TiAu4 (No. 87), +0.75% uniaxial strain along [100]
functional: MACE-MPA-0 (machine-learned potential)
lowest q = 0 optical phonon frequency ν_opt (minus sign if imaginary): 57.42 cm⁻¹

LaBiO2S (P3m1)
functional: DFT (r2SCAN)
calculated minimum direct band gap: 3.283 eV

wurtzite CdTe (P63mc), +2% biaxial strain in the (11-20) plane
functional: r2SCANh+SOC
calculated bandgap: 1.30 eV
experiment: CdTe (P63mc): band gap 1.47 eV (film, UV-Vis absorption)

Mg4RhNi (No. 97)
functional: PET-OMat-S (machine-learned potential)
ΔHf: -0.28 eV per atom

BaAgAu2Zn (No. 119)
functional: DFT (LDA)
volume per atom: 21.7 Å^3/atom

InGaOSe2 (No. 9)
functional: DFT (r2SCAN)
remark: doubtful: it relaxed to a cell whose proportions differ from the given one's by over 8%
static εr: 11.0

VRuPtAu (No. 47), +3% biaxial strain in the (100) plane, other dimensions held
functional: DFT (r2SCAN)
remark: doubtful
lowest q = 0 optical phonon frequency ν_opt (minus sign if imaginary): 72.06 cm⁻¹

AgNi5 (No. 47)
functional: BEEF-vdW
DOS within ~0.2 eV of EF: 1.594 states/eV per atom
degree of spin polarisation around EF: -78.73 %
max. atomic spin moment ms: 0.672 Bohr magnetons

CeFeGe3 (No. 107)
functional: hybrid DFT (HSE06)
volume per atom: 17.5 Å^3/atom

Mg5Se2Te3 (No. 119), on the lattice of Mg5S2Te3
functional: DFT-PBEsol
lowest q = 0 optical phonon frequency ν_opt (minus sign if imaginary): 32.92 cm⁻¹
one-third of the trace of the high-frequency dielectric tensor: 5.411
static refractive index n(0) averaged over directions: 2.326
refractive index difference ne − no: 0.000

chalcopyrite CuAlTe2, +3% biaxial strain in the (100) plane
functional: DFT (r2SCAN)
volume per atom: 28.1 Å^3/atom

Ba2HfO4 (No. 55)
functional: SevenNet-l3i5 (machine-learned potential)
modulus of rigidity (Hill average): 40.22 GPa
modulus of elasticity (Hill average): 106.1 GPa
νH: 0.320
polycrystalline longitudinal elastic wave velocity vl: 4.620 km s⁻¹
S-wave velocity of the polycrystalline material: 2.379 km s⁻¹
Debye temperature from elastic constants: 306.9 K

VMoN2 (No. 149)
functional: DFT (r2SCAN)
volume per atom: 9.3 Å^3/atom

ZrAuCu2 (Pmm2)
functional: hybrid DFT (HSE06)
DOS within ~0.2 eV of EF: 0.454 states/eV per atom
average Fermi velocity: 5.470 10⁵ m/s

Ba2Ag2S2Se (No. 12), +3% biaxial strain in the (001) plane, other dimensions held
functional: DFT-PBEsol
lowest q = 0 optical phonon frequency ν_opt (minus sign if imaginary): 35.40 cm⁻¹

YAg2Zn2 (No. 139), +1.2% biaxial strain in the (110) plane
functional: WC
DOS within ~0.2 eV of EF: 0.532 states/eV per atom
E_strained − E_unstrained: 3.057 meV/atom
half-trace of the in-plane stress tensor (compression negative): 2.074 GPa